Computed values

Q: What does HISS give for a Ca2CdSbBi(100) slab in Cmc2_1, #36 (4.7-Å-thick slab)?
A: The computed band gap is 1.24 eV.

Task: estimate the DFT (PBEsol) result for Pt5PbP in P4/mmm.
Answer: computed band gap 0.00 eV

Task: estimate the hybrid DFT (HSE06) result for the calcium chromium boride CaCr2B6 in Immm, #71.
Answer: computed band gap 0.00 eV

Q: What does HSE12s give for the Zr-Pd-Zn compound ZrPd4Zn5 in P4/mmm, #123?
A: The computed band gap is 0.00 eV.

Q: What does HSE06+D3(BJ) give for a sheet of RhTeBr in P3m1 (3 layers)?
A: The computed band gap is 0.86 eV.

Q: What does mTASK give for the (10-10) surface of TiCu2 in P6/mmm (14.5 Å film)?
A: The computed band gap is 0.00 eV.

Q: What does HSE12s give for the Ti-V-Pd-Au compound Ti8V4PdAu3 in Cm, #8?
A: The computed band gap is 0.00 eV.

Q: What does hybrid DFT (HSE06) give for a Pb5S3SeTe(100) slab in Imm2, #44 (4.3-Å-thick slab)?
A: The computed band gap is 1.45 eV.

Q: What does DFT (r2SCAN) give for the yttrium aluminum nitride YAlN2 in P4/mmm, #123?
A: The computed band gap is 0.96 eV.

Q: What does HISS+SOC give for the V-W-Rh compound V3WRh8 in C2/m, #12?
A: The computed band gap is 0.00 eV.

Q: What does hybrid DFT (HSE06) give for a D022 NbAl3(100) slab (5.7-Å-thick slab)?
A: The computed band gap is 0.00 eV.
When bulk NbAl3 (tI8 (Al3Ti type), I4/mmm) is measured, the band gap is 0 eV (a metal, no gap).

Q: What does DFT (PBEsol) give for the (11-20) facet of Sc-Ir-Ag compound Sc4Ir3Ag in R-3m, #166 (9.1-Å-thick slab)?
A: The computed band gap is 0.00 eV.

Task: estimate the hybrid DFT (HSE06) result for the barium hafnium manganese oxide Ba3Hf2MnO9 in P-3m1, #164.
Answer: computed band gap 3.61 eV

Q: What does DFT (r2SCAN) give for the cesium mercury bismuth fluoride CsHgBiF6 in P312, #149?
A: The computed band gap is 3.87 eV.

Task: estimate the TM result for the (110) surface of MgRh3In2 in P4/mmm (9.0 Å film).
Answer: computed band gap 0.00 eV

Q: What does hybrid DFT (HSE06) give for a slab model of the (11-20) surface of yttrium copper arsenide Y2CuAs2 (thickness ≈ 8 Å, indices referred to the ordered cell)?
A: The computed band gap is 0.00 eV.

Q: What does DFT (r2SCAN) give for the (110) facet of Ba-Au-Ag compound Ba5AuAg4 in P4/mmm, #123 (11.3-Å-thick slab)?
A: The computed band gap is 0.00 eV.

Q: What does PBEsol+DMFT give for CrTiCN in P4mm?
A: The computed band gap is 0.00 eV.

Q: What does HISS give for a slab model of the (11-20) surface of francium lutetium sulfide FrLuS2 (≈8-Å-thick layer with the outermost Fr substituted by Cs, indices in the ordered crystal's lattice basis)?
A: The computed band gap is 3.69 eV.

Q: What does DFT (r2SCAN) give for a K2CdSiTe4(100) slab in I-42m, #121 (8.5-Å-thick slab)?
A: The computed band gap is 1.97 eV.

Task: estimate the DFT (PBEsol) result for the (10-11) facet of Ta-Cr compound Ta12Cr in R-3m, #166 (4.6-Å-thick slab).
Answer: computed band gap 0.00 eV

Q: What does HSE12 give for Y2S2Te in Immm, #71?
A: The computed band gap is 2.91 eV.

Task: estimate the rMS-RPBEl result for the (010) facet of titanium gallium silicide Ti2GaSi3 in Amm2, #38 (5.3-Å-thick slab).
Answer: computed band gap 0.00 eV

Task: estimate the HSE06+D3(BJ) result for a two-dimensional structure of molybdenum rhenium selenide MoReSe4 in Pmmn, #59 (4-layer slab).
Answer: computed band gap 0.00 eV

Task: estimate the HISS result for the (100) facet of gold tin antimonide Au3SnSb2 in I4/mmm, #139 (6.0-Å-thick slab).
Answer: computed band gap 0.00 eV

Task: estimate the hybrid DFT (HSE06) result for the (001) facet of Mn-Pt-Cu compound MnPt2Cu6 in C2/m, #12 (11.1-Å-thick slab) (remark: not the ground state).
Answer: computed band gap 0.00 eV

Task: estimate the hybrid DFT (HSE06) result for the (11-20) facet of lanthanum iron tin oxide La2FeSnO6 in R-3, #148 (5.8-Å-thick slab) (remark: not the ground state).
Answer: computed band gap 1.14 eV

Task: estimate the HSE12s result for a tetragonal LaNbO4(101) slab (9.7-Å-thick slab).
Answer: computed band gap 5.59 eV
In experiments on LaNbO4 (C2/c), the optical gap is 4.35 eV (from a fit that allows for excitons, at an unstated temperature, by diffuse reflectance, on a powder).

Q: What does PBEsol+D3(BJ) give for K3RbAl4As4O2 in P1?
A: The computed band gap is 1.84 eV.

Task: estimate the HSE12+SOC result for a sheet of Bi2Sb4S4Te5 in Cm (2 layers).
Answer: computed band gap 0.35 eV

Q: What does hybrid DFT (HSE06) give for the (11-20) surface of Rb2KAt3 in P-3m1 (10.4 Å film)?
A: The computed band gap is 3.66 eV.

Q: What does r2SCAN+D3(BJ)-ATM give for ScSbSe3 in Cm, #8?
A: The computed band gap is 1.13 eV.